Compound & Symmetry & System & Method & Remark & Result & expt. \\
\hline
O$_6$SiTe$_2$ & P2$_1$/c, no. 14 & - & HSE06@PBE & - & calculated lowest direct band-gap energy E$_{dir}$ 5.205 eV & - \\
hafnium titanium silicide HfTiSi$_2$ & P2$_1$/m, no. 11 & +2.4% biaxial strain parallel to (001) & r²SCAN & - & average volume per atom 16.4 A^3/atom & - \\
Al$_4$AsP$_3$ & P$\bar{4}$3m, no. 215 & - & GGA-PBE & without LO-TO splitting & highest phonon wavenumber at q = 0 (without LO–TO splitting) 415 cm^-1 & - \\
tungsten mononitride & P6$_3$mc, no. 186 & - & SevenNet-l3i5 (machine-learned potential) & - & average volume per atom 11.9 A^3/atom & WN (P-6m2): volume = 10.23 Å³/atom (diffraction) \\
intermetallic PdAu & R$\bar{3}$m, no. 166 & - & r²SCAN & doubtful & mean density of states in a window of roughly ±0.4 eV centred on E$_F$ 0.598 states/eV per atom & - \\
Pb$_2$SeTe & - & isolated sheet & LDA & - & directionally averaged hole effective mass (harmonic mean) 0.134 m_0 & - \\
TiMoSi4 & Amm2 & +2% biaxial strain in the (001) plane & GGA-PBE & - & a 3.635 Å; b-axis length 3.555 Å; lattice constant c 13.39 Å; theoretical density 4.917 g/cm^3; average nearest-neighbour interatomic distance 2.531 Å; minimum distance from Mo to its nearest neighbors 2.627 Å & - \\
CdI2-type hafnium diselenide & - & - & r2SCAN+rVV10 & - & average volume per atom 25.2 A^3/atom & - \\